Zr6N6TeS2 (P-31m) | HSE06 | computed smallest direct gap 1.124 eV | shear modulus (Hill average) 83.49 GPa | Young's modulus (Hill average) 213.6 GPa | elastic constant C11 273.8 GPa | elastic constant C12 130.5 GPa | elastic constant C13 94.82 GPa
silver cobalt iridium telluride (Ag4Co3IrTe8) (R-3m), under biaxial strain of -2% in the (0001) plane | PBEsol | density of states within about 0.4 eV of the Fermi level 0.471 states/eV per atom | energy relative to the unstrained cell 6.608 meV/atom | mean in-plane stress, positive in tension -2.030 GPa
calcium titanium oxide (Ca2TiO4) (P4_122) | DD-RSH-CAM | computed smallest direct gap 6.563 eV
rocksalt mercury sulfide | HSE06 | computed band gap 0.0 eV; vs experiment: HgS (P3221): band gap 2.27 eV (roughly, an optical gap, at an unstated temperature)